{"compound": "In3Ga2P3Sb2", "space_group": "No. 160", "method": "DFT-PBEsol", "lattice constant a [Å]": 4.203, "lattice constant c [Å]": 52.19, "density [g/cm³]": 5.117, "mean distance to the nearest neighbour [Å]": 2.523}
{"compound": "HgMg3Se3Te", "space_group": "No. 156", "system": "biaxially strained by +2.4% in the (11-20) plane", "method": "PET-OMat-S+D3(BJ) (machine-learned potential)", "energy relative to the unstrained cell [meV/atom]": 5.990, "mean in-plane stress, positive in tension [GPa]": 1.454}
{"compound": "SnPtS3Se", "space_group": "Cm", "system": "+1% uniaxial strain along [001]", "method": "r2SCAN+D3(BJ)", "energy relative to the unstrained cell [meV/atom]": 0.891, "uniaxial stress, positive in tension [GPa]": 1.325}
{"compound": "SiSn", "space_group": "P63mc", "system": "+2% biaxial strain in the (0001) plane, other dimensions held", "method": "DFT-r2SCAN", "remark": "without LO-TO splitting", "highest zone-center phonon frequency [cm⁻¹]": 343}
{"compound": "HfTiSnS6", "space_group": "No. 146", "method": "HSE06+D3(BJ)", "volume [Å³ per atom]": 20.5}
{"compound": "CdMnP", "space_group": "No. 129", "method": "DFT-r2SCAN", "density [g/cm³]": 6.276, "mean distance to the nearest neighbour [Å]": 2.536, "lattice constant a [Å]": 4.158, "lattice constant c [Å]": 6.071, "mean distance from the Cd site to its 9 nearest neighbours [Å]": 2.934}
{"compound": "GaAl6BN8", "space_group": "F-43m", "system": "at 4.5 GPa", "method": "DFT-PBEsol", "calculated smallest direct gap [eV]": 3.093}
{"compound": "CsKPbF6", "space_group": "No. 156", "system": "-3% equibiaxial strain in (0001), other strain components zero", "method": "DFT-r2SCAN", "remark": "without LO-TO splitting", "highest zone-center phonon frequency [cm⁻¹]": 520}
{"compound": "PbB2ZrS3O3", "space_group": "No. 1", "method": "DFT-HSE06", "calculated band gap [eV]": 3.32}
{"compound": "chalcopyrite copper aluminum diselenide", "method": "DFT-r2SCAN", "volume [Å³ per atom]": 21.6, "lab value": "volume 21.54 Å³/atom (diffraction)"}
{"compound": "LiNbO3-type zinc metagermanate", "space_group": "No. 161", "method": "DFT-PBEsol", "volume [Å³ per atom]": 9.6}
{"compound": "In3Ga2AlP6", "space_group": "C222", "method": "GFN1-xTB (tight binding)", "volume [Å³ per atom]": 23.9}
{"compound": "FePt2Zn", "space_group": "No. 123", "method": "DFT-r2SCAN", "remark": "without LO-TO splitting", "highest zone-center phonon frequency [cm⁻¹]": 257}
{"compound": "ReAg8", "space_group": "No. 139", "method": "vdW-DF2", "density of states within about 0.2 eV of the Fermi level [states/eV per atom]": 0.622, "spin polarisation near the Fermi level [%]": -40.18, "largest spin moment on one atom [μB]": 2.261}
{"compound": "Al3P2As", "space_group": "I-4m2", "method": "DFT-r2SCAN", "hole mass (harmonic mean over directions) [m_e]": 0.332}
{"compound": "SrSiN2", "space_group": "No. 122", "system": "cell parameters taken from SrGeN2", "method": "DFT-r2SCAN", "lowest optical phonon at the zone centre (negative if imaginary) [cm⁻¹]": 109.8}